formula  symmetry  case  expt.  functional  result
fcc Ir  Fm$\bar{3}$m  -  bulk modulus = 383 GPa (fcc, powder, 300 K, diamond-anvil cell x-ray diffraction)  rev-vdW-DF2  bulk modulus 366 GPa
cuprite Cu$_{2}$O  -  biaxial ε$_{∥}$ = +0.75%, (001) plane  unstrained Cu2O (Pn-3m): band gap = 2.0 eV (bulk)  GW (G₀W₀@PBE)  calculated smallest direct gap 1.111 eV